Calculated properties

compound  space group  case  experiment  theory  remark  result
TiO2(B)  C2/m  -  band gap 3.0 eV (TiO2 (B), n-type)  PBEsol  -  computed VBM–CBM gap 2.77 eV
CoNi2Si6  P-3m1  -  -  PET-OMat-S (machine-learned potential)  -  volume 13.1 Å³/atom
Sc4AlN5  Immm  (010) surface, 6.6 Å film  -  HSEsol  -  electron affinity (EA) 2.78 eV
Sn3S2Se4  Cm  free-standing 2D crystal, 1L nanosheet  -  HSE06@PBE  doubtful  ionization potential (IP) 6.43 eV
InBr  Cmcm  sheet, 3 layers  bulk InBr (Cmcm): smallest direct gap 2.33 eV (2 K, polarised reflection)  LDA  -  computed smallest valence-to-conduction band gap at the same k-point 1.475 eV
ordered Hf0.5Ti0.5Si2(110) surface  F222  4.3-Å-thick slab  -  PET-OMat-S (machine-learned potential)  -  E_surf 1.79 J/m2
GaAlO3(11-20) surface  R-3  4.9-Å-thick slab  -  r2SCAN  -  electron affinity (EA) 4.28 eV
BiSbS2I2  Pmc21  -  -  PBE+D3(BJ)  -  volume 29.3 Å³/atom